At the PBEsol level, trigonal InB5As2Sb4 (space group P3m1, no. 156) shows an atomic volume of 18.4 Å^3/atom.

At the PBEsol+D3(BJ) level, rhombohedral NaClF2 (space group R-3m, no. 166) shows a formation enthalpy of -1.58 eV/atom.

At the PBEsol level, cubic MnZn (space group Pm-3m, no. 221) shows an atomic volume of 12.7 Å^3/atom. Experimentally, it has a volume of 14.47 Å³/atom (diffraction).

At the GLLB-SC level, tetragonal Sr2ZnN2 (space group I4/mmm, no. 139) (under biaxial strain of +2% in the (100) plane) (remark: doubtful) shows a harmonic average of the effective mass of holes over crystal directions of 0.984 m0.

At the r2SCAN+D4 level, orthorhombic CsGaOSe (space group Pmm2, no. 25) (at 4 GPa) shows an average DOS within approximately ±0.2 eV of the Fermi level of 0.130 states/eV per atom.

According to PBE, orthorhombic TaWO4 (space group Cmmm, no. 65) (under biaxial strain of -1% in the (001) plane) has an atomic volume of 11.5 Å^3/atom.

According to PBEsol+D3(BJ), orthorhombic SbSeI (space group Pnma, no. 62) (uniaxial strain ∥ [100]: -0.5%) (remark: doubtful: it includes the strain energy of another functional's geometry) has an E(ε) − E(0) of -0.864 meV atom⁻¹.

At the MACE-MPA-0 (machine-learned potential) level, monoclinic La3Ga2Al2Cl (space group Cm, no. 8) shows a bulk modulus of 56 GPa.

At the MACE-MPA-0 (machine-learned potential) level, cubic MgHgAl4O8 (space group F-43m, no. 216) shows a lowest q = 0 optical phonon frequency ν_opt (minus sign if imaginary) of 114.2 cm⁻¹.

According to r2SCAN+rVV10, rhombohedral Bi2Te2S (space group R-3m, no. 166) (under biaxial strain of +3.6% in the (0001) plane) has an E(ε) − E(0) of 19.11 meV atom⁻¹ and an average in-plane stress (tensile positive) of 2.580 GPa.

According to r2SCAN, rhombohedral MgRuPBi (space group R3m, no. 160) has an average DOS within approximately ±0.2 eV of the Fermi level of 0.557 states/eV per atom and a mean magnitude of the group velocity on the Fermi surface of 5.109 10⁵ m/s.

According to GFN1-xTB (tight binding), AlB3N4 (space group Pm) has a calculated E_gap of 0.86 eV.